First-principles data

## Hf₂OZr [#9]
HISS results
atomic volume: 17.4 Å^3/atom

## In₂O₇Si₂ [#11]
r²SCAN results
atomic volume: 11.8 Å^3/atom
measured: In2O7Si2 (C2/m): volume = 11.89 Å³/atom (300 K, diffraction)

## BaO₆OsPt [#163]
GGA-PBEsol results
atomic volume: 15.1 Å^3/atom

## N₆Sb₄Se [#58]
r²SCAN+D4 results
atomic volume: 20.2 Å^3/atom

## CsGaSe3 [Cc]
GGA-PBEsol results
atomic volume: 32.5 Å^3/atom
measured: CsGaSe3 (P21/c): volume = 32.34 Å³/atom (diffraction)

## CdF₆MgTl₂ [#123], at 3 gigapascals
r²SCAN results
atomic volume: 14.9 Å^3/atom

## Ba₂OPo [#129]
GGA-PBEsol results
atomic volume: 31.9 Å^3/atom

## Ga₃La₃Ru₂ [#12]
PET-OMat-S (machine-learned potential) results
atomic volume: 23.7 Å^3/atom

## H₆Rb₂Si [#225]
r²SCAN+D3(BJ) results
atomic volume: 14.3 Å^3/atom

## NbO₈VY₂ [#119], biaxial ε_∥ = +1%, (110) plane
r²SCAN results
atomic volume: 14.1 Å^3/atom

## SnTe₄Zr [#36], uniaxial [010] strain of +2.25%
HSE06+D3 results
atomic volume: 32.5 Å^3/atom

## Bi₂Cd [#164]
mBEEF results
atomic volume: 30.8 Å^3/atom

## β-BiNbO₄
r²SCAN results
atomic volume: 13.7 Å^3/atom
measured: volume = 13.55 Å³/atom (diffraction)

## Au₅FeMnPt [#25]
HISS results
atomic volume: 16.8 Å^3/atom

## C₁₈H₄Cl₄N₄S₄ [#2], at 2 gigapascals
rVV10 results
atomic volume: 12.2 Å^3/atom
measured: C18H4Cl4N4S4 (P-1) at ambient pressure: volume = 13.47 Å³/atom (93 K, diffraction)

## GeMgN₄Si₂ [#82]
r²SCAN results
atomic volume: 11.4 Å^3/atom